Computed values

| formula | space group | case | method | remark | result | lab value |
|---|---|---|---|---|---|---|
| Ti5Si4 (101) | P4_12_12, tetragonal | - | PBEsol | - | work function Φ 4.6 eV | - |
| sodalite-type tetracalcium trialuminate | - | - | r2SCAN | - | shear modulus 35 GPa; modulus of elasticity 95 GPa | - |
| CsBa2Co2F11 | I4/mmm, tetragonal | - | r2SCAN+U | - | maximum on-site magnetic moment 3.13 μ_B; saturation magnetisation μ_0M_s 0.00 T; energy change from FM to the most stable non-FM ordering -29 meV per magnetic atom | - |
| Co4Ga3Ge | Im-3m, cubic | without spin polarization | r2SCAN | - | ρ 9.31 g/cm^3; cohesive energy per atom 3.98 eV atom⁻¹; DOS at EF 1.216 per eV per atom | - |
| Zr2PtSi2 | Immm, orthorhombic | - | r2SCAN | - | ρ 8.51 g/cm^3; decomposition energy (negative if stable) 34 meV/atom; cohesive energy per atom 6.38 eV atom⁻¹; DOS at EF 0.48 per eV per atom | - |
| double perovskite Ca2ScSbO6 | - | - | G0W0 with the Bethe-Salpeter equation (from r2SCAN) | estimated for the indirect exciton, with the direct one at 6.08 eV | theoretical Eg^opt (G0W0+BSE) 5.88 eV | - |
| Li2Co3B2 | Pbam, orthorhombic | - | r2SCAN | - | maximum on-site magnetic moment 0.60 μ_B; saturation magnetisation μ_0M_s 0.00 T; magnitude of the spin polarisation P at the Fermi energy 0.00 %; energy change from FM to the most stable non-FM ordering -9 meV per magnetic atom | - |
| Zr2N | P42/mnm | - | RPBE | −2.30 eV on another face | OH adsorption energy (RPBE) -2.588 eV | - |
| Ti3GeO8 | Cmmm, orthorhombic | - | evGW0 from r2SCAN | - | smallest direct gap from eigenvalue self-consistent GW0 3.59 eV | - |
| CsRb2SiF7 | P4/mbm, tetragonal | - | r2SCAN | - | atomic volume 17 A^3/atom | volume 17.59 Å³/atom (diffraction) |
| Sr3In11 | Immm, orthorhombic | - | r2SCAN+rVV10 | - | ρ 6.49 g/cm^3; cohesive energy per atom 2.92 eV atom⁻¹; DOS at EF 0.35 per eV per atom | - |
| Na3AlAs2 | Ibam | - | r2SCAN+rVV10 | - | net magnetic moment μ 0.0 μB per atom | - |
| ZrGeSi | Cmcm | no spin | r2SCAN | - | atomic volume 18 A^3/atom | - |
| Sc6Pt5Ag | Immm, orthorhombic | - | r2SCAN | - | bulk modulus K 139 GPa | - |
| Rb16Fe15VF48 | Fmmm | - | r2SCAN+U | - | net magnetic moment μ 0.1 μB per atom | - |
| Zr4MnCu | P4/mcc | - | r2SCAN | - | atomic volume 19 A^3/atom | - |
| Th2PdSi3 | Fmmm | (110) surface | r2SCAN+rVV10 | - | work function Φ 3.6 eV | - |
| Ba2InO3Cl | P4/nmm, tetragonal | - | HSE06 | - | theoretical lowest direct bandgap 4.10 eV | - |
| W13Mo3 | Amm2 | - | r2SCAN | - | atomic volume 16 A^3/atom | - |
| Cu3Sn (010) | Cmcm, orthorhombic | - | r2SCAN | - | surface formation energy 0.9 J/m^2 | - |
| SrMg(CO3)2 | R-3c | - | r2SCAN | - | theoretical E_gap 5.9 eV | - |
| LaPd2In2 | P2_1/m, monoclinic | - | r2SCAN | - | formation energy -0.8 eV atom⁻¹ | - |
| Ag3CuIr4(SO4)8 | C2/m, monoclinic | gap: HSE06, wavelength: 589, thickness: 500 | r2SCAN with spin-orbit coupling, by independent particles and with the shift to HSE06's gap, at long wavelengths | - | independent-particle refractive index with SOC in the long-wavelength limit 1.87; Δn(ω→0) (IPA+SOC) 0.087 | - |
| Ti5RuNb18O36 | P1, triclinic | - | r2SCAN+U | - | ρ 5.47 g/cm^3; decomposition energy (negative if stable) 74 meV/atom; DOS at EF 0.07 per eV per atom | - |